DFT results

In2GaN2As (P3m1); DFT (LDA); E_f: -0.18 eV per atom
Hg3Cd5S5Se3 (P3m1); DFT-r2SCAN; E_f: -0.59 eV per atom
Mg2V2IBr7 (Cm); HSE06+D3(BJ) (remark: not the ground state); E_f: -1.71 eV per atom
HfZr3C2As2 (P3m1); MACE-MPA-0 (machine-learned potential); E_f: -1.00 eV per atom
TaWGe (P4/nmm); DFT-PBEsol; E_f: -0.07 eV per atom
TiHfCu2Ge4 (P4mm); DFT-r2SCAN; E_f: -0.38 eV per atom
TiMoSi (Fmmm); DFT-HSE06; E_f: -0.58 eV per atom
Sc6As2PSe3 (C2/m); DFT-r2SCAN; E_f: -1.79 eV per atom
Cd2La2CuAgP4 (Cm); r2SCAN+rVV10; E_f: -0.83 eV per atom
Zn2SnSiAs4 (I-4); DFT-PBEsol; E_f: -0.15 eV per atom
Sc3SeS2 (Cmcm); r2SCAN+rVV10 (remark: doubtful: it includes the strain energy of another functional's geometry); E_f: -2.03 eV per atom
MgZn3S2Se2 (C2); PBEsol+D3(BJ) (remark: doubtful: it includes the strain energy of another functional's geometry); E_f: -0.87 eV per atom
CdHgZn2Te4 (Cm); SevenNet-0 (machine-learned potential); E_f: -0.41 eV per atom
ScHfP2 (P4/mmm); BEEF-vdW; E_f: -1.39 eV per atom
Hf2SiGeO8 (I-4m2); MS1; E_f: -3.00 eV per atom
In3GaAs2NSb (Cm); DFT-r2SCAN; E_f: -0.04 eV per atom
Li6PO5Cl (F-43m); DFT-PBEsol; E_f: -2.23 eV per atom
CaGaAlS4 (P4/nbm); DFT-PBEsol; E_f: -1.29 eV per atom
CdO (Fm-3m); RPA@r2SCAN; E_f: -1.24 eV per atom [observed: formation enthalpy -258.2 kJ/mol, or -1.338 eV/atom (monteponite)]
CuAsS (P-3m1); RPA@r2SCAN; E_f: -0.18 eV per atom [observed: CuAsS (Pnma): formation enthalpy -64.11 kJ/mol (298 K, EMF with Cu+ solid electrolyte)]
V4WCr (P4/mmm); SevenNet-l3i5 (machine-learned potential); E_f: -0.13 eV per atom
ReMo2S5Te (Cm); HSE06+D3(BJ); E_f: -0.74 eV per atom
HgIn4As4O (R3m); DFT-r2SCAN; E_f: -0.37 eV per atom
Au2AgZn (P4/mmm); DFT (LDA); E_f: -0.16 eV per atom
ZnAlAsS (R3m); SCAN (remark: doubtful: it includes the strain energy of another functional's geometry); E_f: -0.79 eV per atom
HfSnSi2O8 (I-4m2); DFT-HSE06; E_f: -2.79 eV per atom
Ir2PdGe3 (P4/mmm); r2SCAN+SOC; E_f: 0.03 eV per atom
AuAgSn4 (P2/m); optPBE-vdW; E_f: -0.02 eV per atom
Hg2SnGeP4 (I-4); PET-MAD-S 1.6 (machine-learned potential); E_f: -0.01 eV per atom
Ta4Si3GeS4 (I-42m); rev-vdW-DF2 (remark: doubtful: it includes the strain energy of another functional's geometry); E_f: -0.65 eV per atom
Cs3NaS (Pm-3m); DFT-r2SCAN; E_f: -0.66 eV per atom
Sn6AsP5 (Cm); rev-vdW-DF2 (remark: doubtful: it includes the strain energy of another functional's geometry); E_f: 0.02 eV per atom